First-principles data

We ran r²SCAN+rVV10 on RbCuO in I4/mmm and found that its shear modulus is 13 GPa and its modulus of elasticity in tension is 34 GPa. When the (1 3 1) surface plane of FeMnB3 in Cmcm is calculated with RPBE, the energy of oxygen adsorption with the revised Perdew–Burke–Ernzerhof (RPBE) functional is -0.514 eV, the RPBE-calculated adsorption energy E_ads for OOH is 3.63 eV and the difference in adsorption energy (O minus OOH) calculated with the RPBE functional is -4.14 eV. We ran r2SCAN on P_{i} in Nb2O3 in C2/c and found that its effective volume of one added phosphorus atom is 16.6 Å3 and its change in total magnetization of the cell upon insertion of one P atom is 0.00 Bohr magnetons. When the (116) surface of ZrTi2Ga5 in I4/mmm is calculated with r2SCAN, the surface energy γ is 1.5 J/m^2. When GaHfGe in Cmcm is calculated with r²SCAN+rVV10, the magnetic moment is 0.0 μB per atom. We ran r²SCAN+rVV10 on Cu_{i} in ordered Mg0.25Hg0.75Te in P-43m and found that its effective volume of one added copper atom is -6.5 Å3 and its change in total magnetization of the cell upon insertion of one Cu atom is 0.00 Bohr magnetons. When Ga5CuSe8 in P-42m is calculated with DD-r²SCANH with spin-orbit coupling, the theoretical band-gap energy is 1.6 eV. When Al18CuCo8Mn9 in C2/m is calculated with r2SCAN, the volume is 13 Å3/atom. When calcite CaCO3 in R-3c is calculated with an estimate of Ce³⁺'s light (r²SCAN+U ΔSCF and a learned potential's force constants), the estimated Stokes shift for trivalent cerium is 0.27 eV and the estimated bandwidth of each component of the Ce³⁺ emission doublet at 300 K is 209 meV. We ran G0W0 with the Bethe-Salpeter equation (from r²SCAN) on pyrochlore Zr2La2O7 and found that its theoretical Eg^opt (G0W0+BSE) is 5.52 eV, its lowest direct exciton energy (G0W0+BSE) is 5.55 eV and its theoretical electron–hole binding energy counted in the optical gap E_opt is 0.50 eV. When MnNb3S6 in P6322 is calculated with r2SCAN, the mass density is 4.73 g/cc, the formation energy with respect to competing phases is -16 meV atom⁻¹, the cohesive energy of the solid is 5.35 eV/atom and the total density of states (TDOS) at EF is 0.33 per eV per atom. Experiment gives MnNb3S6 (P6322) a density of 4.78 g/cm³ (X-ray). When (NH3OH)2C4O4N10·H2O in P-1 is calculated with r²SCAN+rVV10, the K0 is 26 GPa.